| crystal | space group | method | result | experiment |
|---|---|---|---|---|
| AlB2-type WB2 | - | PET-OMAD-S (machine-learned potential) | highest Γ-point phonon frequency of the simulation cell 868.5 cm⁻¹ | - |
| SrPbBr2Cl2 | P-4m2, tetragonal | PET-OMAD-S (machine-learned potential) | highest Γ-point phonon frequency of the simulation cell 159.9 cm⁻¹ | - |
| PbCdSn2Te2Se2 | Pmmm, orthorhombic | r2SCAN meta-GGA | highest Γ-point phonon frequency of the simulation cell 137.2 cm⁻¹ | - |
| fcc Ru | - | DFT (PBEsol) | highest Γ-point phonon frequency of the simulation cell 155.8 cm⁻¹; Hill-averaged Poisson ratio 0.259; polycrystalline longitudinal sound velocity 6.962 km s⁻¹; speed of sound (shear waves, polycrystal) 3.973 km s⁻¹; elastic Debye temperature θ_D 553.8 K | Ru (P63/mmc): Poisson's ratio 0.245 (single crystal, Hill average of measured single-crystal constants), longitudinal speed of sound 6530 m/s; Ru (hcp, P63/mmc): transverse speed of sound 3740 m/s, or 3.74 km/s; Ru (hexagonal, P63/mmc): Debye temperature 600 K |